Calculated properties

At the HSE06+D3 level, Al2Se5 (Cc) shows an average distance d_avg from Al to the 4 nearest atoms of 2.417 Å.
According to PBEsol+DMFT, a Pb-for-As substitution (Pb_As) (site 2 of 3) in As4La2Rh3V (C222) (1/12 substitution) has a largest paramagnetic-state d-shell local moment at long times of 1.827 μ_B and a largest equal-time local magnetic moment of any d shell of 2.551 μ_B.
At the r²SCAN+D3(BJ) level, AlGa3I4S4 (Cm) shows an E_form of -0.93 eV/atom.
At the PET-OMAD-S (machine-learned potential) level, Ag3Ga3Mg (R-3m) shows a bulk modulus B of 72 GPa.
At the HSEsol+SOC level, a (110) slab of MoTiV2 (F-43m) (d_slab = 6.5 Å) (remark: doubtful: it includes the strain energy of another functional's geometry) shows an E_surf of 2.61 J/m².
At the r²SCAN+rVV10 level, a neutral Ca vacancy (V_Ca) in Ca3Ni4Si4 (I-43m) (33-atom simulation cell, with respect to the elemental phases) shows a formation energy E_f of 2.44 eV.
According to r²SCAN+D4, a 2D form of O2SrTl2 (R-3m) (2L) has a calculated direct gap E_g,dir of 2.373 eV.
According to optB88-vdW, a (11-20) slab of C4MoTa2W (P3m1) (d_slab = 7.4 Å) (remark: doubtful: it includes the strain energy of another functional's geometry) has an E_surf of 3.30 J/m².
According to r2SCAN, CoCuLa2O6 (R-3) (remark: doubtful) has a magnetic moment of 0.20 μ_B/atom.
At the PET-OMat-S (machine-learned potential) level, Br6DyLiRb2 (P4/mmm) shows an atomic volume of 34.8 Å^3/atom. Experiment gives Br6DyLiRb2 (I4/mmm) a volume of 32.70 Å³/atom (diffraction).
According to r²SCAN+rVV10, a (010) slab of CoPTi (Pnma) (d_slab = 3.5 Å) has a D(E) averaged from about 0.2 eV below to about 0.2 eV above E_F of 1.003 states/eV per atom.
At the optPBE-vdW level, a Ge-for-Bi substitution (Ge_Bi) in BaBiCu (P6_3/mmc) (1/8 substitution) shows an energy of substitution of 0.57 eV.
At the PBEsol level, a (10-10) slab of CN2Zn (R-3m) (d_slab = 9.3 Å) shows an ionisation energy of 5.02 eV.
According to PBEsol, AgTiZn2 (P4/mmm) has a D(E) averaged from about 0.4 eV below to about 0.4 eV above E_F of 0.765 states/eV per atom.
At the r²SCAN+D3(BJ) level, a neutral Cl vacancy (V_Cl) (3-fold site) in AgCl6Na (P-1) (32-atom host supercell) shows a total spin magnetic moment of the cell of 1 μ_B and a maximum spin magnetic moment on a single atom of 0.332 μ_B.
According to SevenNet-l3i5 (machine-learned potential), a Ga-for-Zn substitution (Ga_Zn) in Rh9W2Zn (P4/mmm) (1/4 substitution) has an energy of substitution of -0.43 eV.
According to BEEF-vdW, a (11-20) slab of CoGePt (P3m1) (d_slab = 8.1 Å) has a WF of 5.04 eV.
At the r2SCAN level, the (0001) surface of Sc4Ir2Rh (R-3m) (7.3 Å film) shows an average nearest-neighbor distance of 2.722 Å, a z_max − z_min of the slab's atomic positions of 5.436 Å and a shortest interatomic distance of 2.718 Å.
According to r²SCAN+SOC, a (110) slab of BaPtSr (F-43m) (d_slab = 10.5 Å) has an ionisation energy of 2.38 eV.
According to r2SCAN, a Cu-for-Mn substitution (Cu_Mn) in Cu2Sb-type AlGeMn (1/8 substitution) has a unit-cell edge length a of 3.898 Å, a lattice constant c of 5.957 Å, an average distance from the dopant site to its 12 nearest neighbors of 2.660 Å and a volume change per atom of 1.699 %.
At the PBEsol level, a neutral H interstitial defect (H_i) in F6TaTl (R-3) (32-atom simulation cell, with respect to the elemental phases) shows a formation energy E_f of 2.16 eV.
According to SevenNet-l3i5 (machine-learned potential), an As-for-O substitution (As_O) (next to 4 Cu) in Ag2Cu2O3 (Fddd) (1/12 substitution) has an energy of substitution of 2.53 eV.
At the mBEEF level, a (100) slab of GaIn2PSb2 (I-4m2) (d_slab = 6.6 Å) shows an ionisation energy of 4.90 eV.
According to r2SCAN, CsCrTe2 (R3m) has a unit-cell edge length a of 4.196 Å and a lattice constant c of 25.91 Å.